Calculated properties

r²SCAN+U predicts that B₆MnO₁₈ScSr₆ [P-1, no. 2] has a ρ of 4.24 g cm⁻³ and a ΔE vs. competing phases of -2 meV atom⁻¹.
r²SCAN+rVV10 predicts that the (021) surface of RbCuBr2 [C2/c] has a surface energy γ of 0.26 J/m2.
r²SCAN with the gap of HSE06, with independent particles predicts that Ga₂GeTe [I-42d, no. 122] has an imaginary refractive index k of the film at 365 nm of 1.81 and a n (film, λ = 365 nm) of 3.68.
r²SCAN+rVV10 gives Li2CuSn2 [I41/amd] a bandwidth of hyperbolic dispersion of 0.00 eV, a C* value in CIELAB colour space of 13, a lightness in CIE L*a*b* colour space of 65, a redness (a*) of 0.00, a CIE 1976 colour parameter b* of -13 and a plasma energy (minimum over polarisation directions) of 4.78 eV.
r2SCAN meta-GGA gives a N₂Zr₅(201) slab [C2/c, no. 15] a surface energy γ of 2.14 J/m2.
r²SCAN+rVV10 predicts that the (010) surface of Zn3SeS2 [Cc] has a surface energy γ of 0.61 J/m2.
HSE06 hybrid DFT predicts that Ag₆O₈SSi [I4₁/amd, no. 141] has a calculated Eg of 0.91 eV.
DFT (PBEsol) predicts that Cd₂MgSe₃ [Imm2, no. 44] (carriers: holes, per-atom: 0.1) has a Tc at a hole doping level of 0.1 per atom of 0.0 K, a superconducting critical temperature Tc at a hole doping of 0.1 per atom (anisotropic theory) of 0.0 K, an electron-phonon coupling strength at a hole concentration of 0.1 per atom of 0.28 and a logarithmically averaged phonon frequency ωln for hole doping of 0.1 per atom of 6.8 meV.
r²SCAN+rVV10 predicts that CuHgSeI [Pbam] has a net magnetization of 0.00 μ_B/atom.
r2SCAN meta-GGA predicts that an ordered Sc₁.₅Ga₀.₅N(10-10) slab [P6₃/mmc, no. 194] has a WF of 3.01 eV.
HSE06 hybrid DFT predicts that Ag2SeO4 [Fddd] has a calculated Eg of 2.07 eV.
r²SCAN+rVV10 predicts that W2O3I4 [C2/m] (remark: the magnetic order is undecided) has a maximum magnetic moment on an individual atom of 0.07 Bohr magnetons, a magnetization of 0.02 T and a magnitude of the spin polarisation P at the Fermi energy of 65 %.
r²SCAN+rVV10 gives the (100) surface of Cd2ZnTe2S [Cmc21] a VBM depth below vacuum of 5.79 eV.
r2SCAN meta-GGA gives GaRhSr₂ [R3m, no. 160] an ωp,mid/ωp,max (principal values) of 1, a planar-surface αs of 41 %, a T_vis (daylight, 10 nm thick film) of 41 %, a plasmonic quality factor −ε1/ε2 at 633 nm of 0.36, a reflectance R at λ = 633 nm of 50 % and a ΔR between polarizations at 633 nm of 33 points.
r2SCAN meta-GGA predicts that Fe3Al2Si3 [P-1] has a calculated Eg of 0.41 eV. In experiments on it, the band gap is 0.18 eV (polycrystal, Arrhenius plot of resistivity).
r2SCAN meta-GGA gives F₅KNaNbO [P4/nmm, no. 129] a bulk elastic modulus of 35 GPa.